Calculated properties

PdSnTe2 [R-3m] was studied in WC, where its volume equals 25 Å^3/atom.

Within r²SCAN, Ga3Al2P4N [R3m] is found to have a volume of 19 Å^3/atom.

YScInN3 [P3m1] was studied in PET-OMAD-S (machine-learned potential), where its volume equals 13 Å^3/atom.

In the lab, NaBeAs (P63/mmc) shows a volume of 18.85 Å³/atom (diffraction). Within SCAN, NaBeAs [P4/nmm] is found to have a volume of 17 Å^3/atom.